Relaxed structures from a DFT study of Fe on Bi's site in Bi2Te3 (R-3m)

They can include metastable forms and reference structures, such as a clean host or a free molecule. Learned potentials proposed many of the starting structures, and made any amorphous part.

A periodic cell (Bi19FeTe30, charge +1, net moment 4 μB), relaxed in HSE06 with forces of up to 0.11 eV/Å left:
50
Lattice="-10.9873 3.8061 0 -2.1975 6.3435 -10.4599 -2.1975 -8.8809 -10.4599" pbc="T T T"
Te -4.4 -2.531 -20.912
Bi -8.742 -0.004 -18.892
Bi -13.162 0.011 -18.837
Te -13.171 2.531 -17.155
Te -10.956 -1.266 -17.136
Te -6.58 -1.286 -17.15
Te -4.373 -2.489 -14.263
Te -13.183 -2.511 -14.235
Te -8.776 -2.504 -14.243
Te -10.933 1.282 -14.198
Te -6.583 1.314 -14.23
Te -13.185 5.105 -14.213
Te -8.831 5.086 -14.172
Bi -10.992 -3.795 -12.49
Bi -6.579 -3.802 -12.542
Bi -13.184 -0.014 -12.544
Bi -8.791 0.006 -12.538
Bi -4.406 0.015 -12.501
Bi -11.001 3.843 -12.458
Bi -6.615 3.806 -12.464
Bi -13.216 7.619 -12.485
Te -8.785 -5.066 -10.473
Te -10.979 -1.267 -10.481
Te -4.387 -4.941 -10.409
Te -4.411 2.528 -10.439
Te -8.793 2.553 -10.432
Te -11.002 6.339 -10.442
Te -6.595 6.345 -10.437
Te -6.409 -1.372 -10.347
Te -2.35 -1.322 -10.334
Fe -4.403 -2.502 -8.639
Bi -2.187 -6.331 -8.458
Bi -8.731 -2.522 -8.411
Bi -6.585 1.217 -8.376
Bi -2.229 1.223 -8.369
Bi -11.046 1.272 -8.42
Bi -4.376 5.048 -8.368
Bi -8.773 5.051 -8.371
Te -6.344 -3.691 -6.963
Te -2.462 -3.692 -6.972
Te -4.419 -0.27 -6.848
Te -8.831 -0.039 -6.669
Te -11.01 3.761 -6.662
Te -6.589 3.752 -6.651
Te -2.188 3.772 -6.657
Te -2.224 -1.219 -3.754
Te -8.794 2.559 -3.752
Te -4.399 2.552 -3.786
Bi -6.613 1.304 -1.996
Bi -2.218 1.296 -2.042

A periodic cell (Bi19FeTe30, net moment 5 μB), relaxed in HSE06 with forces of up to 0.17 eV/Å left:
50
Lattice="-10.9873 3.8061 0 -2.1975 6.3435 -10.4599 -2.1975 -8.8809 -10.4599" pbc="T T T"
Bi -8.775 0.003 -18.88
Bi -13.184 0.017 -18.827
Te -6.606 -1.295 -17.151
Te -13.192 2.527 -17.156
Te -10.99 -1.277 -17.14
Te -13.178 -2.505 -14.218
Te -8.768 -2.494 -14.239
Te -4.365 -2.491 -14.247
Te -10.946 1.289 -14.187
Te -6.572 1.319 -14.226
Te -13.17 5.115 -14.203
Te -8.808 5.091 -14.19
Bi -10.981 -3.798 -12.49
Bi -6.585 -3.779 -12.521
Bi -13.169 -0.01 -12.518
Bi -8.804 0.026 -12.538
Bi -4.396 0.015 -12.499
Bi -6.595 3.817 -12.465
Bi -10.975 3.883 -12.463
Bi -13.195 7.644 -12.483
Te -8.794 -5.075 -10.478
Te -10.982 -1.268 -10.474
Te -4.404 -4.911 -10.373
Te -6.429 -1.372 -10.357
Te -8.781 2.545 -10.431
Te -4.405 2.528 -10.449
Te -10.995 6.332 -10.437
Te -6.596 6.341 -10.448
Te -2.338 -1.331 -10.331
Fe -4.406 -2.549 -8.695
Bi -2.203 -6.318 -8.437
Bi -8.732 -2.524 -8.402
Bi -6.589 1.22 -8.387
Bi -2.229 1.209 -8.391
Bi -11.045 1.257 -8.423
Bi -8.794 5.051 -8.392
Bi -4.393 5.053 -8.379
Te -6.366 -3.719 -6.955
Te -2.439 -3.716 -6.941
Te -4.42 -0.32 -6.898
Te -8.826 -0.052 -6.671
Te -6.604 3.743 -6.665
Te -11.016 3.755 -6.674
Te -2.215 3.764 -6.671
Te -8.774 2.571 -3.76
Te -4.377 2.564 -3.771
Te -2.19 -1.204 -3.739
Bi -6.587 1.315 -2.011
Bi -2.202 1.3 -2.013
Te -0.007 0.004 -0.002

A periodic cell (Bi19FeTe30, charge -1, net moment 4 μB), relaxed in HSE06:
50
Lattice="-10.9873 3.8061 0 -2.1975 6.3435 -10.4599 -2.1975 -8.8809 -10.4599" pbc="T T T"
Bi -13.186 -0.002 -18.853
Bi -8.763 0.037 -18.88
Te -10.987 -1.288 -17.158
Te -6.601 -1.286 -17.152
Te -13.194 2.517 -17.162
Te -13.167 -2.499 -14.225
Te -8.758 -2.489 -14.227
Te -4.366 -2.482 -14.243
Te -10.947 1.293 -14.181
Te -6.576 1.323 -14.234
Te -13.168 5.115 -14.2
Te -8.8 5.105 -14.205
Bi -10.977 -3.789 -12.497
Bi -6.569 -3.778 -12.503
Bi -13.161 0.005 -12.505
Bi -8.761 0.019 -12.499
Bi -4.4 0.018 -12.494
Bi -6.623 3.833 -12.483
Bi -13.196 7.639 -12.485
Bi -11.022 3.823 -12.434
Te -8.789 -5.069 -10.471
Te -10.985 -1.261 -10.488
Te -8.781 2.553 -10.457
Te -6.595 6.338 -10.46
Te -10.983 6.352 -10.451
Te -4.399 -4.919 -10.385
Te -6.476 -1.338 -10.401
Te -2.254 -1.276 -10.42
Te -4.404 2.536 -10.448
Fe -4.441 -2.583 -8.518
Bi -2.2 -6.303 -8.421
Bi -8.734 -2.561 -8.412
Bi -11.054 1.243 -8.412
Bi -6.591 1.19 -8.397
Bi -2.248 1.195 -8.413
Bi -8.79 5.052 -8.398
Bi -4.395 5.055 -8.393
Te -6.462 -3.762 -6.875
Te -2.383 -3.738 -6.892
Te -4.42 -0.256 -6.863
Te -8.823 -0.059 -6.681
Te -6.607 3.746 -6.677
Te -11.02 3.753 -6.683
Te -2.218 3.759 -6.688
Te -2.189 -1.2 -3.751
Te -8.773 2.574 -3.766
Te -4.368 2.574 -3.777
Bi -6.591 1.279 -2.039
Bi -2.199 1.3 -2.039
Te -0.003 0.001 -0.005

A periodic cell (Bi19FeTe30, charge -2, net moment 3 μB), relaxed in HSE06 with forces of up to 0.10 eV/Å left:
50
Lattice="-10.9873 3.8061 0 -2.1975 6.3435 -10.4599 -2.1975 -8.8809 -10.4599" pbc="T T T"
Bi -13.177 -0.003 -18.871
Bi -8.744 0.043 -18.892
Te -10.97 -1.272 -17.172
Te -6.596 -1.299 -17.159
Te -13.189 2.522 -17.17
Te -13.167 -2.504 -14.222
Te -8.749 -2.496 -14.213
Te -4.369 -2.497 -14.239
Te -10.935 1.288 -14.175
Te -6.578 1.321 -14.226
Te -13.173 5.119 -14.193
Te -8.811 5.103 -14.196
Bi -10.984 -3.782 -12.499
Bi -6.572 -3.791 -12.485
Bi -13.162 0.003 -12.513
Bi -8.744 0.011 -12.493
Bi -4.388 0.017 -12.518
Bi -6.642 3.825 -12.479
Bi -13.212 7.658 -12.499
Bi -11.025 3.795 -12.428
Te -2.198 -8.87 -10.461
Te -8.789 -5.075 -10.465
Te -10.978 -1.261 -10.481
Te -4.41 2.534 -10.454
Te -6.596 6.34 -10.468
Te -4.377 -4.899 -10.381
Te -6.474 -1.331 -10.406
Te -2.244 -1.272 -10.434
Te -8.789 2.551 -10.45
Te -11.005 6.36 -10.447
Fe -4.429 -2.606 -8.48
Bi -2.187 -6.308 -8.404
Bi -8.73 -2.553 -8.423
Bi -6.599 1.191 -8.397
Bi -2.25 1.192 -8.413
Bi -11.062 1.254 -8.402
Bi -4.388 5.048 -8.408
Bi -8.787 5.07 -8.404
Te -6.454 -3.763 -6.888
Te -2.386 -3.723 -6.871
Te -4.404 -0.303 -6.881
Te -8.828 -0.048 -6.691
Te -6.607 3.749 -6.697
Te -11.01 3.773 -6.697
Te -2.217 3.756 -6.7
Te -8.78 2.579 -3.764
Te -4.381 2.575 -3.757
Te -2.208 -1.173 -3.739
Bi -6.624 1.264 -2.03
Bi -2.212 1.297 -2.022

A periodic cell (Bi19FeTe30, charge +3, net moment 2 μB), relaxed in HSE06:
50
Lattice="-10.9873 3.8061 0 -2.1975 6.3435 -10.4599 -2.1975 -8.8809 -10.4599" pbc="T T T"
Bi -8.707 -0.058 -18.889
Bi -13.129 0.004 -18.821
Te -10.923 -1.251 -17.113
Te -6.552 -1.298 -17.132
Te -13.141 2.516 -17.139
Te -4.376 -2.498 -14.289
Te -13.192 -2.534 -14.243
Te -8.776 -2.522 -14.245
Te -10.956 1.276 -14.21
Te -6.595 1.322 -14.231
Te -13.2 5.106 -14.229
Te -8.849 5.071 -14.178
Bi -6.578 -3.792 -12.552
Bi -13.205 -0.03 -12.6
Bi -8.829 -0.013 -12.571
Bi -11.001 -3.813 -12.481
Bi -4.42 0.017 -12.518
Bi -6.632 3.787 -12.453
Bi -11.011 3.881 -12.495
Bi -13.219 7.62 -12.463
Te -8.764 -5.076 -10.465
Te -10.963 -1.259 -10.46
Te -2.202 6.334 -10.453
Te -4.427 2.516 -10.435
Te -8.803 2.573 -10.419
Te -11.028 6.319 -10.431
Te -6.602 6.363 -10.403
Te -4.356 -4.903 -10.329
Te -6.396 -1.357 -10.326
Te -2.395 -1.334 -10.294
Fe -4.368 -2.5 -8.759
Bi -2.174 -6.362 -8.453
Bi -8.741 -2.482 -8.418
Bi -6.615 1.242 -8.386
Bi -2.206 1.236 -8.352
Bi -11.021 1.291 -8.411
Bi -8.764 5.042 -8.322
Bi -4.355 5.038 -8.342
Te -2.514 -3.666 -7.02
Te -6.208 -3.572 -7.047
Te -4.458 -0.344 -6.89
Te -8.852 -0.031 -6.657
Te -11.012 3.765 -6.638
Te -6.574 3.755 -6.625
Te -2.165 3.774 -6.636
Te -4.424 2.547 -3.791
Te -2.241 -1.219 -3.748
Te -8.805 2.559 -3.744
Bi -2.239 1.266 -2.068
Bi -6.626 1.326 -1.985

A periodic cell (Bi19FeTe30, charge +2, net moment 3 μB), relaxed in HSE06:
50
Lattice="-10.9873 3.8061 0 -2.1975 6.3435 -10.4599 -2.1975 -8.8809 -10.4599" pbc="T T T"
Te -4.401 -2.536 -20.912
Bi -8.718 -0.025 -18.893
Bi -13.144 0.01 -18.825
Te -10.939 -1.265 -17.126
Te -6.558 -1.286 -17.147
Te -13.161 2.529 -17.148
Te -13.185 -2.523 -14.251
Te -8.784 -2.512 -14.253
Te -4.38 -2.495 -14.271
Te -10.948 1.287 -14.223
Te -6.587 1.3 -14.23
Te -13.186 5.109 -14.22
Te -8.842 5.098 -14.168
Bi -13.195 -0.03 -12.571
Bi -8.827 0.007 -12.572
Bi -10.997 -3.802 -12.494
Bi -6.582 -3.795 -12.541
Bi -4.407 0.011 -12.501
Bi -6.615 3.798 -12.472
Bi -11.003 3.861 -12.476
Bi -13.229 7.618 -12.49
Te -8.774 -5.063 -10.461
Te -10.97 -1.259 -10.472
Te -4.375 -4.969 -10.416
Te -4.42 2.521 -10.435
Te -8.792 2.551 -10.433
Te -11.018 6.336 -10.441
Te -6.602 6.346 -10.435
Te -6.382 -1.365 -10.317
Te -2.372 -1.35 -10.303
Fe -4.405 -2.512 -8.687
Bi -2.178 -6.341 -8.467
Bi -8.713 -2.516 -8.396
Bi -6.59 1.237 -8.357
Bi -2.219 1.229 -8.353
Bi -11.025 1.284 -8.43
Bi -4.361 5.046 -8.352
Bi -8.768 5.051 -8.345
Te -6.294 -3.681 -6.977
Te -2.51 -3.653 -6.999
Te -4.432 -0.267 -6.827
Te -8.833 -0.04 -6.655
Te -11.01 3.762 -6.651
Te -6.579 3.77 -6.629
Te -2.176 3.774 -6.647
Te -2.243 -1.22 -3.769
Te -4.412 2.542 -3.792
Te -8.808 2.561 -3.753
Bi -6.619 1.319 -1.989
Bi -2.221 1.301 -2.045

A periodic cell (Bi19FeTe30, charge +2, net moment 5 μB), relaxed in HSE06:
50
Lattice="-10.9873 3.8061 0 -2.1975 6.3435 -10.4599 -2.1975 -8.8809 -10.4599" pbc="T T T"
Bi -8.716 -0.018 -18.887
Bi -13.143 0.005 -18.832
Te -13.148 2.525 -17.154
Te -10.933 -1.26 -17.134
Te -6.556 -1.283 -17.142
Te -4.39 -2.496 -14.28
Te -13.199 -2.524 -14.247
Te -8.79 -2.516 -14.247
Te -10.954 1.28 -14.225
Te -6.592 1.311 -14.241
Te -13.207 5.101 -14.22
Te -8.849 5.084 -14.171
Bi -13.193 -0.019 -12.582
Bi -8.81 0.005 -12.57
Bi -11.012 -3.81 -12.495
Bi -6.592 -3.805 -12.547
Bi -4.426 0.013 -12.518
Bi -6.639 3.797 -12.46
Bi -11.02 3.855 -12.472
Bi -13.233 7.624 -12.483
Te -8.783 -5.067 -10.469
Te -10.973 -1.257 -10.48
Te -11.013 6.328 -10.457
Te -2.202 6.339 -10.458
Te -4.373 -4.91 -10.371
Te -4.415 2.525 -10.442
Te -8.801 2.564 -10.436
Te -6.601 6.347 -10.44
Te -6.413 -1.365 -10.341
Te -2.376 -1.337 -10.311
Fe -4.374 -2.509 -8.643
Bi -2.157 -6.333 -8.446
Bi -8.705 -2.512 -8.408
Bi -6.574 1.225 -8.373
Bi -2.219 1.226 -8.358
Bi -11.029 1.271 -8.414
Bi -8.767 5.04 -8.356
Bi -4.355 5.053 -8.36
Te -6.305 -3.675 -6.974
Te -2.418 -3.711 -6.94
Te -4.409 -0.272 -6.847
Te -8.819 -0.031 -6.664
Te -11.004 3.764 -6.653
Te -2.173 3.779 -6.653
Te -6.578 3.761 -6.65
Te -8.812 2.551 -3.76
Te -4.422 2.555 -3.779
Te -2.246 -1.199 -3.743
Bi -6.63 1.31 -1.987
Bi -2.242 1.302 -2.039

A periodic cell (Bi19FeTe30, net moment 3 μB), relaxed in HSE06:
50
Lattice="-10.9873 3.8061 0 -2.1975 6.3435 -10.4599 -2.1975 -8.8809 -10.4599" pbc="T T T"
Bi -8.755 -0.012 -18.936
Bi -13.175 0.018 -18.842
Te -10.966 -1.263 -17.151
Te -6.607 -1.286 -17.17
Te -13.205 2.53 -17.174
Te -13.166 -2.505 -14.253
Te -8.76 -2.497 -14.243
Te -4.359 -2.492 -14.244
Te -10.934 1.281 -14.158
Te -6.572 1.289 -14.221
Te -13.161 5.093 -14.192
Te -8.819 5.081 -14.183
Bi -10.984 -3.802 -12.508
Bi -6.567 -3.817 -12.53
Bi -13.185 -0.042 -12.528
Bi -8.797 0.01 -12.53
Bi -4.393 -0.003 -12.464
Bi -6.579 3.798 -12.496
Bi -13.217 7.621 -12.518
Bi -10.956 3.867 -12.449
Te -8.79 -5.07 -10.486
Te -4.4 -5.088 -10.515
Te -10.978 -1.278 -10.48
Te -8.782 2.548 -10.425
Te -4.411 2.522 -10.438
Te -11.005 6.339 -10.438
Te -6.599 6.332 -10.447
Te -6.383 -1.39 -10.303
Te -2.397 -1.361 -10.267
Fe -4.394 -2.345 -8.557
Bi -2.217 -6.344 -8.488
Bi -8.723 -2.515 -8.406
Bi -11.048 1.274 -8.429
Bi -8.807 5.053 -8.398
Bi -4.397 5.056 -8.379
Bi -6.581 1.231 -8.34
Bi -2.242 1.238 -8.337
Te -6.28 -3.669 -7.024
Te -2.509 -3.673 -7.006
Te -4.417 -0.159 -6.751
Te -8.842 -0.062 -6.654
Te -11.021 3.746 -6.66
Te -6.617 3.768 -6.659
Te -2.206 3.796 -6.658
Te -2.197 -1.279 -3.794
Te -8.777 2.56 -3.765
Te -4.398 2.561 -3.779
Bi -6.61 1.308 -1.998
Bi -2.204 1.319 -2.027
Te -0.007 0.003 -0.003

A periodic cell (Bi19FeTe30, net moment 5 μB), relaxed in HSE06 with forces of up to 0.12 eV/Å left:
50
Lattice="-10.9873 3.8061 0 -2.1975 6.3435 -10.4599 -2.1975 -8.8809 -10.4599" pbc="T T T"
Bi -8.763 0.013 -18.883
Bi -13.182 0.003 -18.842
Te -13.189 2.521 -17.165
Te -10.983 -1.273 -17.149
Te -6.604 -1.297 -17.148
Te -4.36 -2.49 -14.252
Te -13.178 -2.5 -14.213
Te -8.76 -2.494 -14.231
Te -10.942 1.285 -14.171
Te -6.57 1.322 -14.218
Te -13.168 5.116 -14.199
Te -8.822 5.087 -14.177
Bi -10.98 -3.794 -12.492
Bi -6.572 -3.78 -12.523
Bi -13.171 -0.003 -12.511
Bi -8.782 0.016 -12.518
Bi -4.399 0.02 -12.508
Bi -6.605 3.834 -12.461
Bi -11.001 3.855 -12.459
Bi -13.192 7.654 -12.484
Te -8.787 -5.075 -10.474
Te -10.982 -1.267 -10.473
Te -4.399 -4.901 -10.363
Te -6.439 -1.374 -10.376
Te -8.784 2.541 -10.427
Te -4.404 2.528 -10.449
Te -11.002 6.331 -10.43
Te -6.603 6.341 -10.449
Te -2.332 -1.326 -10.338
Fe -4.398 -2.527 -8.634
Bi -2.208 -6.323 -8.431
Bi -8.739 -2.539 -8.417
Bi -6.605 1.215 -8.419
Bi -2.222 1.21 -8.407
Bi -11.042 1.263 -8.411
Bi -8.79 5.054 -8.384
Bi -4.391 5.054 -8.386
Te -6.369 -3.717 -6.95
Te -2.442 -3.715 -6.93
Te -4.425 -0.338 -6.917
Te -8.828 -0.054 -6.686
Te -6.601 3.733 -6.678
Te -11.016 3.76 -6.67
Te -2.216 3.761 -6.681
Te -8.775 2.574 -3.764
Te -4.377 2.556 -3.774
Te -2.194 -1.191 -3.729
Bi -6.59 1.308 -2.024
Bi -2.2 1.308 -2.017
Te -0.006 0.005 -0.003

A periodic cell (Bi19FeTe30, charge +1, net moment 4 μB), relaxed in DD-RSH-CAM with forces of up to 0.12 eV/Å left:
50
Lattice="-10.9873 3.8061 0 -2.1975 6.3435 -10.4599 -2.1975 -8.8809 -10.4599" pbc="T T T"
Te -4.4 -2.534 -20.912
Bi -8.746 -0.004 -18.881
Bi -13.163 0.006 -18.833
Te -10.959 -1.27 -17.109
Te -6.581 -1.289 -17.121
Te -13.182 2.527 -17.134
Te -13.178 -2.512 -14.265
Te -8.772 -2.502 -14.273
Te -4.369 -2.485 -14.291
Te -6.579 1.319 -14.261
Te -10.939 1.292 -14.23
Te -13.182 5.11 -14.238
Te -8.822 5.094 -14.208
Bi -6.577 -3.803 -12.552
Bi -13.182 -0.015 -12.554
Bi -8.798 0.014 -12.56
Bi -10.99 -3.795 -12.501
Bi -4.404 0.016 -12.51
Bi -6.611 3.809 -12.476
Bi -10.993 3.85 -12.474
Bi -13.211 7.62 -12.49
Te -8.783 -5.065 -10.471
Te -10.976 -1.264 -10.484
Te -4.389 -4.934 -10.405
Te -4.411 2.526 -10.436
Te -8.794 2.551 -10.432
Te -10.999 6.338 -10.44
Te -6.594 6.342 -10.436
Te -6.412 -1.37 -10.339
Te -2.341 -1.318 -10.338
Fe -4.406 -2.513 -8.629
Bi -2.193 -6.332 -8.453
Bi -8.739 -2.528 -8.399
Bi -6.59 1.221 -8.36
Bi -2.229 1.227 -8.356
Bi -11.042 1.273 -8.41
Bi -4.379 5.047 -8.357
Bi -8.777 5.051 -8.36
Te -6.363 -3.704 -6.923
Te -2.464 -3.693 -6.938
Te -4.421 -0.272 -6.823
Te -8.837 -0.044 -6.636
Te -11.012 3.757 -6.63
Te -6.595 3.752 -6.619
Te -2.189 3.771 -6.629
Te -2.214 -1.221 -3.782
Te -8.788 2.56 -3.78
Te -4.395 2.556 -3.813
Bi -2.213 1.288 -2.06
Bi -6.608 1.303 -2.008

A periodic cell (Bi19FeTe30, net moment 5 μB), relaxed in DD-RSH-CAM:
50
Lattice="-10.9873 3.8061 0 -2.1975 6.3435 -10.4599 -2.1975 -8.8809 -10.4599" pbc="T T T"
Bi -8.774 -0.001 -18.879
Bi -13.185 0.005 -18.832
Te -10.986 -1.283 -17.121
Te -6.605 -1.299 -17.125
Te -13.198 2.52 -17.141
Te -13.173 -2.497 -14.252
Te -8.763 -2.487 -14.267
Te -4.361 -2.483 -14.277
Te -6.566 1.324 -14.25
Te -10.945 1.296 -14.212
Te -13.169 5.118 -14.223
Te -8.808 5.098 -14.216
Bi -10.979 -3.791 -12.508
Bi -6.58 -3.779 -12.534
Bi -13.172 -0.004 -12.53
Bi -8.798 0.03 -12.547
Bi -4.396 0.016 -12.502
Bi -6.594 3.821 -12.482
Bi -10.973 3.871 -12.478
Bi -13.193 7.64 -12.495
Te -2.203 -8.877 -10.46
Te -8.791 -5.072 -10.476
Te -10.977 -1.267 -10.479
Te -4.404 -4.929 -10.391
Te -6.431 -1.368 -10.353
Te -8.786 2.542 -10.433
Te -4.407 2.527 -10.445
Te -10.997 6.334 -10.438
Te -6.595 6.339 -10.447
Te -2.341 -1.329 -10.327
Fe -4.404 -2.524 -8.63
Bi -2.205 -6.331 -8.435
Bi -8.738 -2.532 -8.399
Bi -6.596 1.218 -8.375
Bi -2.229 1.213 -8.374
Bi -11.043 1.258 -8.409
Bi -8.794 5.048 -8.381
Bi -4.396 5.051 -8.372
Te -6.375 -3.727 -6.922
Te -2.444 -3.718 -6.912
Te -4.424 -0.29 -6.84
Te -8.834 -0.057 -6.644
Te -6.607 3.741 -6.636
Te -11.016 3.751 -6.641
Te -2.216 3.761 -6.643
Te -2.188 -1.212 -3.775
Te -8.772 2.572 -3.788
Te -4.374 2.57 -3.799
Bi -6.59 1.311 -2.026
Bi -2.198 1.29 -2.041

A periodic cell (Bi19FeTe30, charge -1, net moment 4 μB), relaxed in DD-RSH-CAM:
50
Lattice="-10.9873 3.8061 0 -2.1975 6.3435 -10.4599 -2.1975 -8.8809 -10.4599" pbc="T T T"
Bi -8.768 0.032 -18.87
Bi -13.186 -0.004 -18.844
Te -10.989 -1.296 -17.129
Te -6.604 -1.29 -17.123
Te -13.198 2.513 -17.136
Te -13.162 -2.497 -14.258
Te -8.756 -2.487 -14.258
Te -4.364 -2.479 -14.274
Te -6.571 1.329 -14.272
Te -10.953 1.299 -14.219
Te -13.166 5.118 -14.231
Te -8.795 5.112 -14.238
Bi -10.976 -3.788 -12.509
Bi -6.568 -3.779 -12.513
Bi -13.161 0.007 -12.518
Bi -8.764 0.025 -12.518
Bi -4.398 0.019 -12.506
Bi -11.014 3.827 -12.45
Bi -6.618 3.832 -12.496
Bi -13.195 7.637 -12.496
Te -8.789 -5.068 -10.471
Te -10.982 -1.261 -10.489
Te -8.783 2.549 -10.455
Te -6.593 6.337 -10.46
Te -10.984 6.352 -10.45
Te -4.399 -4.933 -10.392
Te -6.493 -1.327 -10.411
Te -2.245 -1.271 -10.426
Te -4.405 2.536 -10.448
Fe -4.44 -2.58 -8.496
Bi -2.199 -6.308 -8.412
Bi -8.739 -2.562 -8.404
Bi -11.051 1.241 -8.4
Bi -6.59 1.198 -8.384
Bi -2.249 1.199 -8.399
Bi -8.792 5.05 -8.389
Bi -4.397 5.054 -8.383
Te -6.492 -3.784 -6.821
Te -2.356 -3.762 -6.834
Te -4.423 -0.227 -6.804
Te -8.823 -0.062 -6.652
Te -11.022 3.75 -6.653
Te -2.218 3.757 -6.659
Te -6.61 3.747 -6.646
Te -2.189 -1.203 -3.786
Te -8.772 2.576 -3.794
Te -4.366 2.578 -3.81
Bi -2.196 1.299 -2.054
Bi -6.588 1.283 -2.05
Te -0.003 0 -0.007

A periodic cell (Bi19FeTe30, charge -2, net moment 3 μB), relaxed in DD-RSH-CAM with forces of up to 0.11 eV/Å left:
50
Lattice="-10.9873 3.8061 0 -2.1975 6.3435 -10.4599 -2.1975 -8.8809 -10.4599" pbc="T T T"
Bi -13.176 -0.008 -18.859
Bi -8.753 0.038 -18.88
Te -10.972 -1.28 -17.141
Te -6.599 -1.302 -17.129
Te -13.198 2.521 -17.142
Te -13.168 -2.512 -14.255
Te -4.365 -2.492 -14.272
Te -6.573 1.323 -14.263
Te -8.749 -2.497 -14.245
Te -10.95 1.287 -14.211
Te -13.168 5.119 -14.225
Te -8.801 5.109 -14.23
Bi -10.983 -3.785 -12.511
Bi -6.568 -3.787 -12.501
Bi -13.164 0.001 -12.527
Bi -8.755 0.017 -12.511
Bi -4.388 0.018 -12.524
Bi -11.019 3.809 -12.452
Bi -6.635 3.824 -12.493
Bi -13.211 7.654 -12.508
Te -2.198 -8.873 -10.463
Te -8.789 -5.074 -10.467
Te -10.977 -1.264 -10.482
Te -8.788 2.547 -10.45
Te -4.41 2.531 -10.453
Te -6.596 6.339 -10.465
Te -4.382 -4.911 -10.381
Te -6.498 -1.321 -10.416
Te -2.232 -1.267 -10.44
Te -10.998 6.36 -10.448
Fe -4.433 -2.591 -8.461
Bi -2.19 -6.313 -8.394
Bi -8.739 -2.56 -8.407
Bi -11.054 1.25 -8.388
Bi -6.6 1.198 -8.388
Bi -2.243 1.198 -8.407
Bi -4.389 5.049 -8.395
Bi -8.789 5.066 -8.394
Te -6.49 -3.785 -6.829
Te -2.354 -3.741 -6.82
Te -4.403 -0.249 -6.818
Te -8.828 -0.054 -6.66
Te -6.611 3.746 -6.666
Te -11.008 3.774 -6.665
Te -2.214 3.754 -6.675
Te -2.203 -1.181 -3.774
Te -8.78 2.574 -3.794
Te -4.376 2.58 -3.792
Bi -6.615 1.275 -2.047
Bi -2.207 1.295 -2.038

A periodic cell (Bi19FeTe30, charge +3, net moment 2 μB), relaxed in DD-RSH-CAM with forces of up to 0.15 eV/Å left:
50
Lattice="-10.9873 3.8061 0 -2.1975 6.3435 -10.4599 -2.1975 -8.8809 -10.4599" pbc="T T T"
Bi -8.741 -0.006 -18.871
Bi -13.148 0.004 -18.797
Te -10.955 -1.258 -17.076
Te -6.562 -1.261 -17.1
Te -13.169 2.526 -17.106
Te -13.187 -2.537 -14.3
Te -8.769 -2.512 -14.297
Te -4.376 -2.506 -14.304
Te -10.944 1.283 -14.272
Te -6.578 1.318 -14.29
Te -13.189 5.1 -14.268
Te -8.84 5.092 -14.209
Bi -6.574 -3.803 -12.556
Bi -13.164 -0.016 -12.597
Bi -8.778 -0.012 -12.568
Bi -11.003 -3.812 -12.527
Bi -4.405 0.02 -12.531
Bi -6.636 3.807 -12.497
Bi -11.033 3.864 -12.477
Bi -13.232 7.621 -12.52
Te -8.776 -5.054 -10.469
Te -10.976 -1.264 -10.495
Te -11.02 6.329 -10.451
Te -13.182 10.131 -10.46
Te -4.375 -4.991 -10.432
Te -6.498 -1.296 -10.409
Te -2.337 -1.317 -10.351
Te -4.411 2.524 -10.437
Te -8.801 2.568 -10.441
Te -6.601 6.358 -10.431
Fe -4.409 -2.518 -8.651
Bi -2.157 -6.33 -8.416
Bi -8.717 -2.521 -8.363
Bi -11.02 1.242 -8.403
Bi -6.58 1.221 -8.338
Bi -2.231 1.215 -8.345
Bi -8.781 5.04 -8.349
Bi -4.355 5.056 -8.336
Te -6.383 -3.701 -6.882
Te -2.368 -3.731 -6.846
Te -4.435 -0.173 -6.708
Te -8.822 -0.024 -6.613
Te -11.013 3.75 -6.616
Te -6.592 3.784 -6.603
Te -2.181 3.783 -6.611
Te -2.231 -1.24 -3.822
Te -4.406 2.528 -3.834
Te -8.793 2.555 -3.802
Bi -2.226 1.298 -2.062
Bi -6.617 1.306 -2.02

A periodic cell (Bi19FeTe30, charge +2, net moment 3 μB), relaxed in DD-RSH-CAM with forces of up to 0.12 eV/Å left:
50
Lattice="-10.9873 3.8061 0 -2.1975 6.3435 -10.4599 -2.1975 -8.8809 -10.4599" pbc="T T T"
Bi -8.733 -0.002 -18.887
Bi -13.157 -0.005 -18.827
Te -10.962 -1.274 -17.109
Te -6.571 -1.265 -17.109
Te -13.153 2.51 -17.109
Te -13.184 -2.514 -14.286
Te -8.768 -2.515 -14.284
Te -4.376 -2.503 -14.297
Te -10.947 1.281 -14.253
Te -6.587 1.313 -14.295
Te -13.188 5.097 -14.269
Te -8.841 5.11 -14.21
Bi -13.17 -0.011 -12.558
Bi -8.761 -0.015 -12.559
Bi -11.008 -3.805 -12.539
Bi -6.57 -3.803 -12.537
Bi -4.415 0.022 -12.543
Bi -11.03 3.835 -12.473
Bi -6.641 3.817 -12.504
Bi -13.239 7.641 -12.541
Te -8.779 -5.041 -10.455
Te -10.979 -1.265 -10.492
Te -8.803 2.555 -10.466
Te -11.015 6.342 -10.465
Te -6.606 6.322 -10.468
Te -13.184 10.125 -10.478
Te -4.377 -4.965 -10.406
Te -6.494 -1.292 -10.407
Te -2.327 -1.311 -10.355
Te -4.409 2.536 -10.447
Fe -4.392 -2.537 -8.57
Bi -2.15 -6.32 -8.398
Bi -8.702 -2.531 -8.371
Bi -11.033 1.238 -8.388
Bi -8.794 5.038 -8.377
Bi -4.366 5.068 -8.354
Bi -6.566 1.223 -8.336
Bi -2.25 1.212 -8.35
Te -6.399 -3.757 -6.86
Te -2.316 -3.783 -6.798
Te -4.424 -0.192 -6.742
Te -8.811 -0.031 -6.626
Te -11.022 3.755 -6.627
Te -6.603 3.786 -6.629
Te -2.192 3.784 -6.629
Te -2.244 -1.175 -3.807
Te -8.791 2.555 -3.81
Te -4.397 2.551 -3.813
Bi -6.62 1.301 -2.006
Bi -2.23 1.334 -2.036
